- MgY2Pd3Al4 [P-4m2]: AM05 DOS within ~0.4 eV of EF 0.584 states/eV per atom
- Sr2MgAu4Ge3 [No. 21], substitutional gallium on the germanium site (4-fold site), 1/9 substitution: DFT-PBEsol DOS within ~0.4 eV of EF 0.434 states/eV per atom
- Zr4PtSi [No. 124]: rev-vdW-DF2 DOS within ~0.4 eV of EF 1.033 states/eV per atom
- TiTa3Co8 [No. 115], substitutional tungsten on the tantalum site (next to 12 Co and 4 Ta), 1/6 substitution: DFT-r2SCAN DOS within ~0.4 eV of EF 1.065 states/eV per atom, DOS spin polarization near EF -5.87 %, total magnetization of the cell 23.44 μ_B, maximum site-projected spin moment 1.540 μ_B
- TaTi2Ni3Al18 [C2]: DFT-HSE06 DOS within ~0.4 eV of EF 0.288 states/eV per atom, alloy formation enthalpy from the C2 parent compounds TiNiAl6 and TaNiAl6 0.870 meV atom⁻¹
- Ti3Te5 [No. 2], neutral tellurium monovacancy (site 3 of 5), supercell size: 32 atoms: DFT-r2SCAN DOS within ~0.4 eV of EF 0.775 states/eV per atom
- InAlS2 [C2/m]: DFT-PBEsol DOS within ~0.4 eV of EF 0.074 states/eV per atom
- PtAgCu3 [I4mm], neutral Pt-on-Cu antisite (next to 9 Cu and 4 Pt), 25-atom cell: DFT-r2SCAN DOS within ~0.4 eV of EF 0.409 states/eV per atom
- ordered Zr2.5Ti2.5Ge3 [No. 38], neutral titanium monovacancy (5-fold site), supercell size: 32 atoms: DFT (LDA) DOS within ~0.4 eV of EF 0.668 states/eV per atom
- ScTeS [No. 63], substitutional iodine on the tellurium site, 1/12 substitution: DFT-PBEsol DOS within ~0.4 eV of EF 0.334 states/eV per atom
- TaMo3 [No. 123], neutral molybdenum monovacancy (site 3 of 4), supercell size: 32 atoms: HISS DOS within ~0.4 eV of EF 0.482 states/eV per atom
- La2PtAl [No. 160]: DFT-HSE06 DOS within ~0.4 eV of EF 0.667 states/eV per atom
- ordered Hf0.5Ti0.5TaO4 [No. 8], substitutional phosphorus on the oxygen site (site 4 of 8), 1/24 substitution: DFT-HSE06 (remark: doubtful: the cell isn't fully relaxed) DOS within ~0.4 eV of EF 0.089 states/eV per atom
- In2GaTe3 [No. 12]: SCAN DOS within ~0.4 eV of EF 0.401 states/eV per atom
- Zr3W3Al2C4 [No. 156]: r2SCAN-L DOS within ~0.4 eV of EF 0.432 states/eV per atom
- Co2RhAg2Al5 [No. 38]: SCAN DOS within ~0.4 eV of EF 0.320 states/eV per atom
- Zn2In3 [No. 194], substitutional mercury on the indium site (10-fold site), 1/18 substitution: DFT (LDA) DOS within ~0.4 eV of EF 0.373 states/eV per atom
- Ti3Pd5 [No. 123], substitutional cadmium on the palladium site (next to 2 Pd and 8 Ti), 1/20 substitution: DFT-PBEsol DOS within ~0.4 eV of EF 0.758 states/eV per atom
- MgLa2Ga2 [P4/mbm], Zn substituting for Ga, 1 in 12: DFT (LDA) (remark: doubtful: the cell isn't fully relaxed) DOS within ~0.4 eV of EF 1.042 states/eV per atom
- Ni5Sn [No. 155], neutral antisite tin on the nickel sublattice (next to 10 Ni and 2 Sn), supercell size: 24 atoms: DFT-HSE06 (remark: doubtful: the cells may be in different spin or electronic states, so their differences needn't come from the stated change) DOS within ~0.4 eV of EF 0.285 states/eV per atom, DOS spin polarization near EF -15.65 %, total magnetization of the cell 10.31 μ_B, maximum site-projected spin moment 0.927 μ_B
- ordered Zr0.5Ti0.5Se2 [No. 10], substitutional tantalum on the titanium site, 1/4 substitution: LAK DOS within ~0.4 eV of EF 0.326 states/eV per atom
- FeO [No. 225]: PBEsol+SOC DOS within ~0.4 eV of EF 0.777 states/eV per atom, maximum site-projected spin moment 3.602 μ_B, highest atom-resolved orbital moment mL in absolute value 0.066 μ_B [experiment: ordered moment = 4.03 μB (for Fe, for the composition Fe₀.₉₉O, at 8 K, by neutron diffraction, on a powder)]
- Au4Ag [No. 139]: DFT-HSE06 DOS within ~0.4 eV of EF 0.215 states/eV per atom
- Y7Rh3 [P63mc]: MS-PBEl DOS within ~0.4 eV of EF 1.057 states/eV per atom
- Mg3Ir2RhSn3 [No. 189], neutral iridium monovacancy, supercell size: 27 atoms: DFT-PBEsol DOS within ~0.4 eV of EF 0.446 states/eV per atom
- Ti2NbMo5 [I4/mmm]: DFT-PBEsol DOS within ~0.4 eV of EF 0.969 states/eV per atom
- Sc3Pd2 [R-3], W substituting for Sc (10-fold site), 1 in 18: DFT-r2SCAN DOS within ~0.4 eV of EF 0.963 states/eV per atom
- Ca2AlO4 [I4/mmm], neutral O vacancy (next to 2 Al), 35-atom cell: mBEEF DOS within ~0.4 eV of EF 0.593 states/eV per atom
- Y5Ag2In [No. 140], neutral indium monovacancy, supercell size: 32 atoms: DFT (LDA) DOS within ~0.4 eV of EF 1.270 states/eV per atom
- ordered PtS0.2Se1.8 [No. 156]: DFT (LDA) DOS within ~0.4 eV of EF 0.258 states/eV per atom
- Zr6CN [No. 163], substitutional phosphorus on the nitrogen site, 1/4 substitution: r2SCAN+rVV10 DOS within ~0.4 eV of EF 0.810 states/eV per atom
- Y3Au2Al3 [No. 157], substitutional palladium on the gold site, 1/6 substitution: OFR2 DOS within ~0.4 eV of EF 0.625 states/eV per atom